Computed values

Within r2SCAN, Ba (space group Im-3m, cubic) is found to have a mean atomic volume of 65 Å3/atom. Experiment gives it a volume of 62.50 Å³/atom (5 K, diffraction).
Within GW (G0W0 from PBE), α-GaN (at 12 GPa) is found to have a calculated band-gap energy of 3.6 eV. When GaN (hexagonal, P63mc) at ambient pressure is measured, the band gap is 3.4 eV.
Ta2NbRu3 (space group P4/mmm) was studied in r2SCAN, where its ρλ figure of merit for c-axis transport equals 11.23 10⁻¹⁶ Ω m².
B1 CaSe was studied in GW (G0W0 from LDA), where its calculated band-gap energy equals 3.3 eV. In experiments on it, the band gap is 3.85 eV (NaCl type, single crystal, 2 K, indirect, X conduction band to Γ valence band).
Within PBEsol, B2 AuZn (space group Pm-3m, cubic) is found to have a density of states within about 0.2 eV of the Fermi energy of 0.232 states/eV per atom, a Hill shear modulus of 25.22 GPa, a Young's modulus (Voigt–Reuss–Hill average) of 71.54 GPa, an elastic stiffness c11 of 153.3 GPa, an elastic stiffness c12 of 141.7 GPa and an elastic stiffness c44 of 59.17 GPa. Experimentally, it has a C11 of 141.8 GPa (single crystal, ultrasonic pulse echo), a C12 of 133.9 GPa (single crystal, experiment) and a C44 of 66.6 GPa (single crystal, 0 K, resonant ultrasound spectroscopy).
Within PET-OMat-S (machine-learned potential), NbMoCN (space group P3m1, trigonal) is found to have a Hill shear modulus of 167.9 GPa, a Young's modulus (Voigt–Reuss–Hill average) of 425.5 GPa, an elastic stiffness c11 of 473.0 GPa, an elastic stiffness c12 of 181.2 GPa, an elastic stiffness c13 of 209.0 GPa and an elastic stiffness c33 of 622.7 GPa.
Within r2SCAN+rVV10, Ba2N (barium nitride) (space group R-3m, rhombohedral) (at 1 GPa) is found to have a mean atomic volume of 33 Å3/atom. In experiments on Ba2N (R-3m) at ambient pressure, the volume is 35.03 Å³/atom (293 K, diffraction).
CsCl-type ScAg was studied in PBEsol, where its intrinsic resistivity at 300 K equals 21 μΩ-cm.